Calculated properties

ordered LiTa$_{0.5}$Nb$_{0.5}$O$_3$ (R3), external pressure of 12 GPa by PBEsol → a-axis length 5.077 Å, cell length c 13.32 Å, crystal density 6.432 g/cm³, ⟨d$_{NN}$⟩ 1.908 Å, d$_{min}$(Ta–first shell) 1.891 Å, maximum distance from Ta to its first-shell neighbors 2.068 Å
Th$_2$Zn$_{17}$ (R$\bar{3}$m) by LDA → D(E) averaged from about 0.4 eV below to about 0.4 eV above E$_F$ 0.257 states/eV per atom
PdNi (R$\bar{3}$m), uniaxial strain ε = -0.5% along [11$\bar{2}$0] by WC → D(E) averaged from about 0.2 eV below to about 0.2 eV above E$_F$ 1.672 states/eV per atom, mean Fermi speed 2.760 10⁵ m/s, spin polarization near the Fermi level -79.41 %, largest local magnetic moment (spin contribution) 0.811 μB
Lu$_2$ZrN$_2$S$_2$ (P$\bar{6}$m2) by PBE → computed energy band gap 0.94 eV
HgVAl4Se8 (F-43m) by PET-OMat-S (machine-learned potential) → volume 23.0 Å^3/atom
Pb$_2$Ni$_2$OF$_6$ (Fd$\bar{3}$m) by PBE+U → computed band gap on the k-point mesh, which may exceed the true gap (0 if below 0.1 eV) 2.22 eV
HfTi$_4$CN$_4$ (Imm2) by optB88-vdW → D(E) averaged from about 0.2 eV below to about 0.2 eV above E$_F$ 0.368 states/eV per atom
GeBi$_2$Sb$_2$Te$_7$ (P$\bar{3}$m1), +1.5% biaxial strain parallel to (0001) by rev-vdW-DF2 → computed direct band gap 0.185 eV
Y$_2$AlSi$_2$ (Immm) by PBE → D(E) averaged from about 0.2 eV below to about 0.2 eV above E$_F$ 0.469 states/eV per atom
CoPt$_2$Ni (Cm), uniaxial strain ε = -0.5% along [100] by PBEsol → volume 12.9 Å^3/atom
PbPS$_3$ (P2$_1$/c) by PBEsol → crystal density 4.883 g/cm³, ⟨d$_{NN}$⟩ 2.219 Å, a-axis length 6.616 Å, unit-cell parameter b 7.429 Å, cell length c 11.22 Å, conventional-cell β 124.4 °; vs lab value: density = 4.78 g/cm³ (monoclinic), a = 6.612, b = 7.466, c = 11.349 Å (on the paper's own axes)
Ta$_2$NbN$_3$ (Amm2) by r²SCAN+rVV10+SOC → volume 10.7 Å^3/atom
InBN$_2$ (P$\bar{6}$m2), in the GaBN$_2$ lattice by r²SCAN+rVV10 → D(E) averaged from about 0.2 eV below to about 0.2 eV above E$_F$ 0.159 states/eV per atom, mean Fermi speed 3.590 10⁵ m/s
ordered Ga$_{0.5}$In$_{0.5}$As (C2/m) by PBE → crystal density 6.411 g/cm³, ⟨d$_{NN}$⟩ 2.742 Å, a-axis length 6.851 Å, unit-cell parameter b 3.918 Å, cell length c 6.831 Å, conventional-cell β 109.1 °
Cd$_4$CuGaO$_6$ (P2/m) by r2SCAN (remark: doubtful) → D(E) averaged from about 0.4 eV below to about 0.4 eV above E$_F$ 0.116 states/eV per atom
Cd$_6$S$_5$Se (P3m1) by HSE06@PBE → computed direct band gap 1.626 eV
ordered Ba$_{0.5}$Sr$_{0.5}$TiO$_3$ (Imm2), +2.4% biaxial strain parallel to (010) by rigid-ion Morse (force field) (remark: doubtful) → volume 12.8 Å^3/atom
MgPbO$_2$ (P4mm) by rev-vdW-DF2 → crystal density 6.088 g/cm³, ⟨d$_{NN}$⟩ 2.146 Å, a-axis length 3.996 Å, cell length c 13.50 Å, Pb-site bond length averaged over the 4 nearest neighbours 2.336 Å
Ag2Nb4O11 (C2/m) by PBEsol (remark: doubtful) → CBM effective mass 1.26 mₑ
MgAlGaO$_4$ (Imma) by MACE-MPA-0 (machine-learned potential) → volume 10.2 Å^3/atom
ordered Mg$_{0.5}$Zn$_{0.5}$O (R$\bar{3}$m), -1.5% biaxial strain parallel to (0001) by r2SCAN → mean high-frequency relative permittivity 3.683
LiReSbBi (I4/mmm) by PBEsol → formation energy from the elements 0.28 eV atom⁻¹
ZrNbCN (R3m) by LAK → volume 12.2 Å^3/atom
NiCu3Al3 (Cm) by PBE → D(E) averaged from about 0.2 eV below to about 0.2 eV above E$_F$ 0.239 states/eV per atom
ordered In$_{0.4}$Ga$_{0.4}$Al$_{0.2}$N (C222$_1$), uniaxial strain ε = -0.5% along [010] by HSE06@PBE → computed energy band gap 1.66 eV
Bi$_2$Te$_3$ (R$\bar{3}$m) by PBE+D3 → computed direct band gap 0.301 eV; vs lab value: smallest direct gap = 0.18 eV
Ta$_2$S$_5$ (Pbam) by r2SCAN → formation energy from the elements -0.82 eV atom⁻¹
Fe2GaO4 (Imma), +0.5% biaxial strain in the (100) plane by PBEsol (remark: doubtful) → D(E) averaged from about 0.4 eV below to about 0.4 eV above E$_F$ 0.515 states/eV per atom, spin polarization near the Fermi level 9.72 %
ordered SnTe$_{1.5}$Se$_{0.5}$ (R$\bar{3}$m) by PBEsol → computed energy band gap 0.00 eV
wurtzite ZnS (P63mc), +2% biaxial strain in the (0001) plane, other dimensions held by PBE0@PBE → computed energy band gap 3.94 eV; vs lab value: unstrained ZnS (2H, P63mc): band gap = 3.91 eV (2 K, gap at Gamma)
4H-SiC, +1% biaxial strain parallel to (0001) by PBEsol → volume 10.5 Å^3/atom; vs lab value: unstrained SiC (27-layer polytype, R3m): volume = 10.34 Å³/atom (diffraction)
TiMoN$_2$ (P$\bar{6}$m2), -2% biaxial strain parallel to (10$\bar{1}$0) by r2SCAN → D(E) averaged from about 0.2 eV below to about 0.2 eV above E$_F$ 0.321 states/eV per atom, mean Fermi speed 2.309 10⁵ m/s